First-principles data

Task: estimate the DFT (r2SCAN) result for Na1 O9 Rb1 Si4 [R3].
Answer: mean atomic volume 16 A^3/atom

Q: What does r2SCAN+rVV10 give for Ag2 F2 Nb2 O8 W1 [Aem2]?
A: The mean atomic volume is 12 A^3/atom.

Q: What does r2SCAN+U give for Cu1 O4 V1 Zn1 [Imma]?
A: The mean atomic volume is 11 A^3/atom.

Q: What does r2SCAN+rVV10 give for Ge1 Mg1 S2 [R-3m]?
A: The mean atomic volume is 19 A^3/atom.

Task: estimate the r2SCAN+rVV10 result for MgAl2Te4 [Aem2].
Answer: mean atomic volume 32 A^3/atom

Task: estimate the DFT (r2SCAN) result for Al7 H1 N7 Na1 O1 [C2/m].
Answer: mean atomic volume 10 A^3/atom

Task: estimate the DFT (r2SCAN) result for Be1 Ho1 Si1 [P-6m2].
Answer: mean atomic volume 17 A^3/atom

Task: estimate the r2SCAN+rVV10 result for In3 Mg1 Rh1 Tb1 [Pmma].
Answer: mean atomic volume 21 A^3/atom

Q: What does hybrid DFT (HSE06) give for bixbyite Al₂O₃ [Ia-3]?
A: The mean atomic volume is 9 A^3/atom.
In experiments on Al2O3 (R-3c), the volume is 8.47 Å³/atom (diffraction).

Task: estimate the r2SCAN+rVV10 result for Na3 O1 Sb1 [P-1].
Answer: mean atomic volume 24 A^3/atom

Task: estimate the DFT (r2SCAN) result for CsCuCl2 [I4/mcm].
Answer: mean atomic volume 33 A^3/atom

Task: estimate the DFT (r2SCAN) result for As8 Ca1 Co3 O16 [P2/m].
Answer: mean atomic volume 15 A^3/atom

Task: estimate the r2SCAN+U result for Cr1 O5 Sr3 [P4/ncc].
Answer: mean atomic volume 15 A^3/atom

Task: estimate the hybrid DFT (HSE06) result for Ga2O3 [Ia-3].
Answer: mean atomic volume 10 A^3/atom
In experiments on Ga2O3 (C2/m), the volume is 10.44 Å³/atom (273 K, diffraction).

Task: estimate the r2SCAN+rVV10 result for S16 Se10 Ti13 [P-3m1].
Answer: mean atomic volume 20 A^3/atom

Task: estimate the DFT (r2SCAN) result for SrNdGaO4 [Aem2].
Answer: mean atomic volume 13 A^3/atom

Q: What does DFT (r2SCAN) give for Ga2 K1 Mo6 N9 [P-6c2]?
A: The mean atomic volume is 12 A^3/atom.

Q: What does r2SCAN+rVV10 give for As4 Pd1 Pt1 [P2₁/c]?
A: The mean atomic volume is 18 A^3/atom.

Q: What does r2SCANh give for Cu1 O3 Ta1 [Pnma]?
A: The mean atomic volume is 11 A^3/atom.

Q: What does hybrid DFT (HSE06) give for Ga12 O19 Sr1 [P6₃mc]?
A: The mean atomic volume is 10 A^3/atom.

Task: estimate the r2SCAN+rVV10 result for KNaSn2O3 [P213].
Answer: mean atomic volume 18 A^3/atom

Q: What does HSE06+D3 give for Br8 Cl6 H8 N2 S20 Th1 W6 [P-1]?
A: The mean atomic volume is 21 A^3/atom.

Task: estimate the DFT (r2SCAN) result for Na1 O3 Re1 [P2₁/m].
Answer: mean atomic volume 11 A^3/atom

Task: estimate the DFT (r2SCAN) result for Al15 Li2 O32 Ta1 Zn6 [R-3m].
Answer: mean atomic volume 10 A^3/atom

Task: estimate the DFT (r2SCAN) result for ferroelectric LiTaO₃.
Answer: mean atomic volume 11 A^3/atom
As measured, LiTaO3 (R3c) has a volume of 10.57 Å³/atom (293 K, diffraction).

Task: estimate the DFT (r2SCAN) result for clinopyroxene NaTiSi₂O₆.
Answer: mean atomic volume 11 A^3/atom
In experiments on NaTiSi2O6 (C2/c), the volume is 10.93 Å³/atom (220 K, diffraction).

Task: estimate the DFT (r2SCAN) result for C1 Si3 Ta2 Zr3 [P6₃/mcm].
Answer: mean atomic volume 16 A^3/atom

Q: What does DFT (r2SCAN) give for Nb2 Te4 V1 [C2/m]?
A: The mean atomic volume is 24 A^3/atom.

Q: What does DFT (r2SCAN) give for Fe1 Pd1 [P2/m]?
A: The mean atomic volume is 14 A^3/atom.

Task: estimate the vdW-DF-cx result for As23 Mo1 Se24 Te12 [Pm].
Answer: mean atomic volume 25 A^3/atom

Task: estimate the DFT (r2SCAN) result for Be5 Pd2 Rh4 [I4/mmm].
Answer: mean atomic volume 11 A^3/atom

Q: What does hybrid DFT (HSE06) give for Ca1 O2 Zn1 [R-3m]?
A: The mean atomic volume is 12 A^3/atom.